In the lab, CsNO3 (P31) shows a formation enthalpy of -506.1 kJ/mol (298.15 K, National Bureau of Standards evaluation of thermochemical measurements). According to MACE-MPA-0 (machine-learned potential), CsNO3 in R3m has a formation energy of -1.2 eV atom⁻¹.
According to DFT (PBEsol), Ba2IrZnN in P4/mmm has a lowest zone-centre optic mode frequency (negative when imaginary) of 25.84 cm^-1.
According to r²SCAN+rVV10, TiW2 in I4/mmm has a formation energy of 0.0 eV atom⁻¹.
At the PBEsol+SOC level, MoVS2Se2 in P3m1 (at p = 2 GPa) shows a calculated Eg of 0.0 eV.
At the DFT (PBEsol) level, Y2SeS2 in C2/m shows a hole eff. mass (directional harmonic avg.) of 0.499 m_e, a Voigt–Reuss–Hill shear modulus of 31.38 GPa, a Hill Young's modulus EH of 77.67 GPa, a maximum zone-centre phonon frequency ω_max of the modelled cell of 298.1 cm^-1, a formation energy referenced to the C2/m phases of Y2Se3 and Y2S3 of -2.708 meV/atom and a Poisson's ratio (Hill) of 0.237.
According to r²SCAN+rVV10, A15 V3Sn in Pm-3n (-1.5% [110] uniaxial strain) has a near-Fermi-level density of states (DOS, window half-width ≈ 0.2 eV) of 1.379 states/eV per atom, an E(ε) − E(0) of 0.827 meV/atom and an applied uniaxial stress (σ > 0 for tension) of -0.854 GPa.
At the DFT (PBEsol) level, La2Sn2S3OCl2 in Pm shows a V/N of 28 Å³ per atom.
At the DFT (r2SCAN) level, Li3LuAs2 in C2/m shows a maximum zone-centre phonon frequency ω_max of the modelled cell of 474.7 cm^-1.
At the DFT (PBEsol) level, Mg3Zn2HgS6 in P3m1 shows a calculated direct band gap of 1.197 eV.
According to HSE12s+SOC, HfZrNi4Al2 in P-6m2 has a near-Fermi-level density of states (DOS, window half-width ≈ 0.2 eV) of 0.526 states/eV per atom.
According to PET-MAD-S 1.6 (machine-learned potential), Sc4SbTe4 in C2/m (-3% [001] uniaxial strain) has a V/N of 28 Å³ per atom.
According to WC, ordered Si0.5Sn0.5 in P-6m2 (at p = 1.5 GPa) has a V/N of 26 Å³ per atom.
At the PET-OMAD-S (machine-learned potential) level, GaAlB2P4 in Amm2 shows a Voigt–Reuss–Hill shear modulus of 66.14 GPa, a Hill Young's modulus EH of 166.2 GPa, a Poisson's ratio (Hill) of 0.256, a theoretical Vickers hardness (Hv, empirical model) of 9.987 GPa, a vL (polycrystal) of 7.898 km/s and a polycrystalline shear wave velocity of 4.523 km/s.
According to hybrid DFT (HSE06), Ni6In2N in Fm-3m (remark: without LO-TO splitting) has an ω_max(Γ) of 559 cm^-1.
At the B1WC level, MgCdTeS in Pm (shear strain of +3.6% between the [001] and [010] directions) shows a calculated direct band gap of 1.988 eV, an E(ε) − E(0) of 1.373 meV/atom and a tangential stress of 0.434 GPa.
According to LDA (VWN), MgAgZn in P-6m2 has a calculated Eg of 0.0 eV.
At the HISS level, TaGe in I41md shows a V/N of 18 Å³ per atom.
According to hybrid DFT (HSE06), CaScCu2Ga2 in P-3m1 has a formation energy of -0.5 eV atom⁻¹.
According to DFT-LDA, Nb2V3Fe in R-3m (+3% biaxial strain parallel to (0001), zero out-of-plane strain) has a near-Fermi-level density of states (DOS, window half-width ≈ 0.2 eV) of 1.039 states/eV per atom.
In experiments on unstrained CuInO2 (R-3m), the volume is 13.60 Å³/atom (diffraction). At the r²SCAN-L level, delafossite CuInO2 (+1% [0001] uniaxial strain) shows a V/N of 14 Å³ per atom.
According to DFT (r2SCAN), Mg5VO6 in C2/m (remark: without LO-TO splitting) has an ω_max(Γ) of 585 cm^-1.
At the r²SCAN+rVV10 level, Cd3GeI8 in R-3m (biaxial ε∥ = -0.5%, (0001) plane) shows a calculated Eg of 1.9 eV.
At the AM05 level, Cs2MgH4 in I4/mmm (+0.8% [100] uniaxial strain) (remark: without LO-TO splitting) shows an ω_max(Γ) of 990 cm^-1.
At the PBEsol+D3(BJ) level, BaMgTe2 in R3m shows a lowest zone-centre optic mode frequency (negative when imaginary) of 85.33 cm^-1.